antiperovskite Ca3SnO (space group No. 221) by hybrid DFT (HSE06) -> calculated band-gap energy 0.4 eV
BiSn3Se4Br (space group Cm) by hybrid DFT (HSE06) -> calculated band-gap energy 0.8 eV
rock-salt RbH by hybrid DFT (HSE06) -> calculated band-gap energy 3.9 eV; vs experimental value: band gap = 4.91 eV (powder, optical transmission)
ZnPt(CN)4 (space group I-4m2) by hybrid DFT (HSE06) -> calculated band-gap energy 3.8 eV